Calculated properties

At the DFT (LDA) level, Ba2Ag in Amm2 shows an average DOS within approximately ±0.2 eV of the Fermi level of 0.974 states/eV per atom and an avg. Fermi velocity v_F of 3.058 10⁵ m/s.
According to DFT-PBEsol, tetragonal RbKCdO2 in #107 has a formation energy of -1.11 eV/atom.
At the DFT-r2SCAN level, WPtCu in I4mm shows a formation energy of -0.04 eV/atom.
At the DFT-HSE06 level, LaLiAuAg in R3m shows a volume of 22.8 Å3/atom.
Experiment gives Cu3SbS4 (I-42m) a band gap of 0.74 eV (famatinite, 298 K). At the vdW-DF3-opt1 level, famatinite Cu3SbS4 in #121 shows a calculated E_gap of 0.00 eV.
At the PET-OMat-S (machine-learned potential) level, Y2Pt2Te in P-6m2 shows a formation energy of -1.19 eV/atom.
According to DFT-r2SCAN, tetragonal SrAl2Se4 in #125 has a Θ_D (elastic) of 253.3 K.
At the DFT-r2SCAN level, orthorhombic TiMoSi in #46 shows an electron-phonon interaction constant lambda of 0.289 and a mean free path l_e of conduction electrons at room temperature of 4.854 nm.
At the DFT-PBEsol level, tetragonal Li7O2Cl3 in #139 (with the lattice vectors of Li7O2Br3) shows a static relative permittivity of 32.2.
At the DFT-PBEsol level, monoclinic Li2ThBr2I4 in #12 (remark: doubtful) shows an effective mass of electrons of 1.53 mₑ.
According to DFT-HSE06, MgPdTe in F-43m has a volume of 21.3 Å3/atom.
According to DFT-HSE06, orthorhombic CoSn4 in #68 has a calculated E_gap of 0.00 eV.
At the r2SCANh level, monoclinic Cs2NaInI4 in #10 shows a calculated minimum direct energy gap of 3.698 eV.
Measurements on HfO2 (monoclinic, P21/c) at ambient pressure find a thermal conductivity of 1.67 W/(m K) (311 K) and a thermal conductivity of 1.14 W/(m K). Measurements on HfO2 (phase not stated) at ambient pressure find a thermal conductivity of 1.7 W/(m K). According to DFT-r2SCAN, anatase HfO2 (pressurized to 3 GPa) (remark: doubtful: two programs disagree under PBEsol) has a mean κ_lat (T = 300 K) of 17.60 W/mK, a κ_ph(300 K) perpendicular to the c axis of 21.93 W/mK, a c-axis lattice thermal conductivity at room temperature of 8.952 W/mK and a direction-averaged lattice contribution to the thermal conductivity at room temperature with every element isotopically pure of 17.67 W/mK.
In the lab, MnAlGe (P4/nmm) shows an ordered moment of 1.4 μB (powder, for Mn, neutron diffraction). At the vdW-DF-cx level, Cu2Sb-type MnAlGe in P4/nmm shows an average DOS within approximately ±0.2 eV of the Fermi level of 0.476 states/eV per atom, a spin polarization P close to the Fermi level of -4.23 % and a largest local magnetic moment (spin contribution) of 2.151 Bohr magnetons.
At the r2SCAN+D3(BJ)-ATM level, rhombohedral CdZn4S3Se2 in #160 (remark: doubtful: it includes the strain energy of another functional's geometry) shows a formation energy of -0.89 eV/atom.